First-principles data

Measurements on NiAs2 (Pnnm) find a = 4.758, b = 5.795, c = 3.544 Å (diffraction, on the paper's own axes) and a density of 7.1 g/cm³ (rammelsbergite). Within DFT (LDA), rammelsbergite (NiAs2) (Pnnm) is found to have a lattice constant a of 4.661 Å, a lattice constant b of 5.701 Å, a lattice constant c of 3.518 Å, a density of 7.408 g/cm³, a mean distance to the nearest neighbour of 2.307 Å and a shortest distance between two atoms of 2.307 Å.
Within DFT (r2SCAN), a Zn-on-Ga substitution (Zn_Ga) in As6GaIn5 (P-4m2) (1 in 4) is found to have a lattice constant a of 4.286 Å, a lattice constant c of 17.95 Å, a mean distance from the doped site to its 4 nearest neighbours of 2.497 Å and a change in volume per atom of -0.156 %.
A Ge-on-Ga substitution (Ge_Ga) in ordered Al0.5Ga0.5N (R-3m) (12.5% Ge) was studied in DFT (r2SCAN), where its lattice constant a equals 2.932 Å, its lattice constant c equals 14.39 Å, its mean distance from the doped site to its 6 nearest neighbours equals 2.118 Å and its change in volume per atom equals 1.317 %.
Al2N4NbO2Ta (P1) was studied in DFT (PBEsol), where its lattice constant a equals 5.408 Å, its lattice constant b equals 5.798 Å and its lattice constant c equals 5.806 Å.
N substituting for S (site 2 of 2) in Ge4S2SeTe (Pm) (12.5% N) was studied in r2SCAN+rVV10, where its lattice constant a equals 4.535 Å, its lattice constant b equals 3.732 Å, its lattice constant c equals 10.99 Å, its mean distance from the doped site to its 3 nearest neighbours equals 1.922 Å and its change in volume per atom equals -2.176 %.
Within DFT (PBEsol), a Ga-on-Al substitution (Ga_Al) in AlOs2Ta (Fm-3m) (1 in 8) is found to have a lattice constant a of 6.173 Å, a mean distance from the doped site to its 8 nearest neighbours of 2.685 Å and a change in volume per atom of 0.072 %.
Sr2ZrTiO6 (I4/m) was studied in DFT (PBEsol), where its lattice constant a equals 5.605 Å and its lattice constant c equals 8.071 Å.
ordered NiGe0.5Si0.5 (P21) was studied in DFT (PBEsol), where its lattice constant a equals 4.584 Å, its lattice constant b equals 4.520 Å, its lattice constant c equals 4.600 Å, its density equals 7.601 g/cm³, its mean distance to the nearest neighbour equals 2.360 Å and its β of the conventional cell equals 91.37 °.
Within DFT (PBEsol), a Zr-on-Nb substitution (Zr_Nb) in CoNbPb (F-43m) (1 in 8) is found to have a lattice constant a of 5.999 Å, a mean distance from the doped site to its 4 nearest neighbours of 2.650 Å and a change in volume per atom of 1.107 %.
A Sn-on-As substitution (Sn_As) in AlAsInP (P3m1) (1 in 9) was studied in DFT (r2SCAN), where its lattice constant a equals 4.099 Å, its lattice constant c equals 6.767 Å, its mean distance from the doped site to its 4 nearest neighbours equals 2.662 Å and its change in volume per atom equals 1.535 %.
As measured, NaPZn (P4/nmm) has a = 4.066 Å. NaPZn (P4/nmm) was studied in DFT (PBEsol), where its lattice constant a equals 4.008 Å and its lattice constant c equals 6.847 Å.
A Bi-on-Se substitution (Bi_Se) (site 3 of 5) in SSe5Ti2Zr (P3m1) (5% Bi) was studied in PBE+D3(BJ), where its lattice constant a equals 3.558 Å, its lattice constant c equals 17.70 Å, its mean distance from the doped site to its 3 nearest neighbours equals 2.942 Å and its change in volume per atom equals 0.905 %.
A Cd-on-Cu substitution (Cd_Cu) in AgCu (P4/nmm) (6.25% Cd) was studied in DFT (r2SCAN), where its lattice constant a equals 2.838 Å, its lattice constant c equals 7.301 Å, its mean distance from the doped site to its 12 nearest neighbours equals 2.766 Å and its change in volume per atom equals 2.050 %.
Within DFT (PBE), Sn3Ge3Si4 (Cm) is found to have a lattice constant a of 7.248 Å, a lattice constant b of 4.185 Å and a lattice constant c of 17.26 Å.
Experiment gives In2S3 (R-3c) a = 6.561, c = 17.57 Å (diffraction). Experiment gives In2S3 (β, I41/amd) a density of 4.613 g/cm³ (single crystal). Within DFT (PBE), In2S3 (R-3c) is found to have a lattice constant a of 6.663 Å, a lattice constant c of 17.89 Å, a density of 4.721 g/cm³, a mean distance to the nearest neighbour of 2.593 Å and a shortest distance between two atoms of 2.593 Å.
Within DFT (PBEsol), a F-on-O substitution (F_O) (next to 1 Sc and 2 Ta) in ScTaO4 (scandium tantalate) (Cmmm) (under -3% of biaxial strain in the (100) plane ({110} on the underlying tetragonal axes), 1 in 16) is found to have a lattice constant a of 6.646 Å, a lattice constant b of 6.724 Å, a lattice constant c of 3.019 Å, a mean distance from the doped site to its 3 nearest neighbours of 2.147 Å and a change in volume per atom of -0.152 %.
Within DFT (r2SCAN), Ru3Ir5 (Amm2) is found to have a lattice constant a of 4.347 Å, a lattice constant b of 5.456 Å and a lattice constant c of 9.461 Å.
An In-on-Al substitution (In_Al) (site 4 of 5) in ordered W0.5Mo0.5Al5 (P312) (1 in 40) was studied in DFT (PBEsol), where its lattice constant a equals 4.897 Å, its lattice constant c equals 8.846 Å, its mean distance from the doped site to its 12 nearest neighbours equals 2.845 Å and its change in volume per atom equals 1.047 %.
In the lab, CePtSi2 (Cmcm) shows a = 4.288, b = 16.718, c = 4.238 Å (diffraction, on the paper's own axes). Within DFT (PBE), CePtSi2 (Cmcm) is found to have a lattice constant a of 4.268 Å, a lattice constant b of 16.70 Å, a lattice constant c of 4.237 Å, a density of 8.609 g/cm³, a mean distance to the nearest neighbour of 2.598 Å and a shortest distance between two atoms of 2.409 Å.
Within DFT (PBEsol), Si2Tc2Th (I4/mmm) (under +1.6% of biaxial strain in the (001) plane (on the ordered crystal's own axes)) is found to have a lattice constant a of 4.259 Å and a lattice constant c of 9.627 Å.
Within PBE+D3(BJ), Bi8InLiTe14 (P2/m) is found to have a lattice constant a of 7.532 Å, a lattice constant b of 4.375 Å, a lattice constant c of 23.47 Å, a density of 7.684 g/cm³, a mean distance to the nearest neighbour of 3.040 Å and a β of the conventional cell of 90.02 °.
Within DFT (PBEsol), ordered Zr0.5Ti0.5N (P4/mmm) is found to have a lattice constant a of 3.120 Å and a lattice constant c of 4.400 Å.
As measured, Sr2CrReO6 (Fm-3m) has a = 7.815 Å (powder, X-ray diffraction). cubic double perovskite strontium chromium rhenium oxide was studied in DFT (PBE) (remark: doubtful), where its lattice constant a equals 7.854 Å, its density equals 6.983 g/cm³, its mean distance to the nearest neighbour equals 2.126 Å and its mean distance from Sr to its 12 nearest neighbours equals 2.777 Å.
Within DFT (LDA), a Ni-on-Ag substitution (Ni_Ag) in AgCl2Li (I41/amd) (1 in 8) is found to have a lattice constant a of 5.152 Å, a lattice constant c of 10.51 Å, a mean distance from the doped site to its 6 nearest neighbours of 2.516 Å and a change in volume per atom of -1.716 %.
ordered In0.5Ga0.5Se (R3m) (under -1.6% of biaxial strain in the (0001) plane (on the ordered crystal's own axes)) was studied in PBE+D3(BJ), where its lattice constant a equals 3.834 Å and its lattice constant c equals 24.64 Å.
Within DFT (PBEsol), Al4As2Ga2PSb3 (Pm) is found to have a lattice constant a of 7.188 Å, a lattice constant b of 4.150 Å and a lattice constant c of 10.18 Å.
Within DFT (PBEsol), CdMnSeTe (R3m) (remark: not the ground state) is found to have a lattice constant a of 4.355 Å, a lattice constant c of 21.07 Å, a density of 5.383 g/cm³, a mean distance to the nearest neighbour of 2.618 Å and a shortest distance between two atoms of 2.579 Å.
A Cl-on-S substitution (Cl_S) (site 2 of 4) in 8H-zinc sulphide (1 in 24) was studied in DFT (PBE), where its lattice constant a equals 3.866 Å, its lattice constant c equals 25.32 Å, its mean distance from the doped site to its 4 nearest neighbours equals 2.584 Å and its change in volume per atom equals 1.742 %.
Within DFT (PBEsol), a Ni-on-Ag substitution (Ni_Ag) (site 2 of 3) in Ag2Br3Li (P2/m) (1 in 8) is found to have a lattice constant a of 5.580 Å, a lattice constant b of 5.613 Å, a lattice constant c of 8.810 Å, a mean distance from the doped site to its 6 nearest neighbours of 2.630 Å and a change in volume per atom of -2.165 %.
Within DFT (PBE), BiLiS2 (R-3m) is found to have a lattice constant a of 3.980 Å, a lattice constant c of 19.03 Å, a density of 5.342 g/cm³, a mean distance to the nearest neighbour of 2.769 Å and a mean distance from Li to its 6 nearest neighbours of 2.746 Å.
Within DFT (PBE), a Nb-on-Ti substitution (Nb_Ti) in Al16Ir7Ti6 (Fm-3m) (1 in 6) is found to have a lattice constant a of 12.15 Å, a mean distance from the doped site to its 16 nearest neighbours of 3.073 Å and a change in volume per atom of -0.029 %.
O8SiZr3 (Cmmm) was studied in DFT (r2SCAN), where its lattice constant a equals 6.628 Å, its lattice constant b equals 6.645 Å and its lattice constant c equals 6.261 Å.